compound, space group, system, theory, bulk elastic modulus [GPa], observed
Al2GaAsSb2, "P3m1, no. 156", -, PBE, 53, -
tin(IV) nitride (Sn3N4), "I-43d, no. 220", -, PBEsol, 77, "Sn3N4 (Fd-3m): bulk modulus 158 GPa (powder, high-pressure X-ray diffraction in argon)"
HfLi2N2, "P-3m1, no. 164", -, PBE, 134, -
GaIn2LuO6, "R3, no. 146", -, MACE-MPA-0+D3(BJ) (machine-learned potential), 163, -
cubic barium plumbate, "Pm-3m, no. 221", -, LDA, 128, -
rutile nickel difluoride, "P42/mnm, no. 136", -, MACE-MPA-0 (machine-learned potential), 101, bulk modulus 119 GPa
InGaAlAs3, P3m1, -, r2SCAN, 68, -
Nb5Hf2N7, "C2/m, no. 12", -, PET-OMAD-S (machine-learned potential), 269, -
CoPd2Fe, P2/m, -, PET-OMat-S (machine-learned potential), 163, -
Hg3S2Se, "P3m1, no. 156", -, PBEsol, 57, -
B2 cobalt aluminide, -, -, MACE-MPA-0 (machine-learned potential), 190, bulk modulus 162 GPa (CsCl type)
Sn2CSi5, P-42m, -, PBEsol, 85, -
ordered In0.75Ga0.25As0.5P0.5, "P-4m2, no. 115", -, MACE-MPA-0+D3(BJ) (machine-learned potential), 66, -
Al2NP, "Ima2, no. 46", -, PET-OMat-S (machine-learned potential), 111, -
ordered Mg0.5Zn0.5O, "R-3m, no. 166", -, MACE-MPA-0 (machine-learned potential), 161, -
Ga2FeMnF10, "C2/m, no. 12", -, PBE, 88, -
cubic PbHfO3, Pm-3m, -, PBEsol, 180, "PbHfO3 (orthorhombic perovskite, Pbam): bulk modulus 142 GPa"
NbFeBi, F-43m, on the lattice of NbFeSb, BLYP, 172, -
ordered Zr0.5Ti4.5Ge3, "Amm2, no. 38", -, PET-OMat-S (machine-learned potential), 124, -
ordered In0.75Al0.25Bi, "P3m1, no. 156", -, MACE-MPA-0+D3(BJ) (machine-learned potential), 39, -
Ag3LaSi2, "P6/mmm, no. 191", -, MACE-MPA-0 (machine-learned potential), 83, -
tungsten (W), "Im-3m, no. 229", -, PBE, 311, bulk modulus 308 GPa (bcc)
Mg2Cd4SeTe5, Pmm2, -, PET-MAD-S 1.6 (machine-learned potential), 38, -
rocksalt tin(II) sulfide, -, -, LDA, 66, SnS (gamma): bulk modulus 86 GPa
ordered In0.5Ga0.5P0.5As0.5, "I212121, no. 24", -, SevenNet-0 (machine-learned potential), 59, -
ordered ZnS0.5Se0.5, "P-4m2, no. 115", -, PET-OMat-S+D3(BJ) (machine-learned potential), 69, -
V2MnCoAs2, R3m, -, MACE-MPA-0 (machine-learned potential), 176, -
manganese(II) telluride (MnTe), "Fm-3m, no. 225", -, PBE, 42, MnTe (P63/mmc): bulk modulus 54 GPa
β-tin monotelluride, -, -, PBE, 42, "bulk modulus 43.3 GPa (cubic, single crystal, 250 K, from single-crystal elastic constants)"
La3Mg, Pm-3m, -, LDA, 35, -
In3Mg, "I4/mmm, no. 139", -, PBE, 37, -
chromium(II) selenide (CrSe), "Fm-3m, no. 225", under an applied pressure of 3 GPa, SevenNet-0 (machine-learned potential), 50, -